{"compound": "PtO2 (platinum dioxide)", "system": "2D slab, bilayer, 0° twist, O over deeper-lying O", "method": "PBE+D3(BJ)", "E_vac − E_VBM [eV]": 7.0}
{"compound": "SrMnO3", "space_group": "P63/mmc", "method": "DFT-LDA", "max. atomic spin moment ms [μB]": 2.564, "measured": "SrMnO3 (Pm-3m): ordered moment 2.6 μB (for Mn, 77 K, neutron diffraction)"}
{"compound": "NbCr2RuC2", "space_group": "P4mm", "method": "PET-OMat-S (machine-learned potential)", "GH [GPa]": 88.10, "Hill Young's modulus EH [GPa]": 236.2, "single-crystal elastic constant C11 [GPa]": 344.7, "single-crystal elastic constant C12 [GPa]": 300.3, "single-crystal elastic constant C13 [GPa]": 131.4, "single-crystal elastic constant C33 [GPa]": 414.7}
{"compound": "ScAlO3 (scandium aluminate)", "space_group": "Pm-3m", "method": "r2SCAN meta-GGA", "E_form [eV atom⁻¹]": -3.2}
{"compound": "NbWCN", "space_group": "Pmm2", "method": "r2SCAN meta-GGA", "E_form [eV atom⁻¹]": -0.8}
{"compound": "TiGeSi", "space_group": "F222", "method": "DFT-LDA", "D(E) averaged from about 0.4 eV below to about 0.4 eV above EF [states/eV per atom]": 0.373}
{"compound": "Sb2SSeTe", "system": "2D slab", "method": "PBE+D3", "remark": "doubtful: it includes the strain energy of another functional's geometry", "E_form [eV atom⁻¹]": -0.2}
{"compound": "Nb4AsP3", "space_group": "Cm", "method": "MACE-MPA-0 (machine-learned potential)", "GH [GPa]": 104.5, "Hill Young's modulus EH [GPa]": 267.5, "VRH Poisson's ratio": 0.280, "polycrystalline longitudinal elastic wave velocity vl [km s⁻¹]": 6.989, "S-wave velocity of the polycrystalline material [km s⁻¹]": 3.863, "elastic Debye temperature θD [K]": 508.6}
{"compound": "TiNbCuRuAl4", "space_group": "Pmm2", "system": "1:1 superlattice", "method": "LAK", "D(E) averaged from about 0.4 eV below to about 0.4 eV above EF [states/eV per atom]": 0.518}
{"compound": "WS2 (tungsten disulfide)", "system": "2D slab, two monolayers in the same orientation, sulfur above tungsten", "method": "PBE+D3(BJ)", "remark": "doubtful", "E_vac − E_VBM [eV]": 5.3}
{"compound": "TaInSeS", "space_group": "Pmm2", "system": "1:1 superlattice", "method": "rSCAN", "D(E) averaged from about 0.4 eV below to about 0.4 eV above EF [states/eV per atom]": 0.345}
{"compound": "Zn2GeSe2S2", "space_group": "P-42m", "system": "2:2 superlattice", "method": "PBE+D3+U", "remark": "doubtful", "effective mass of electrons [m_0]": 0.40}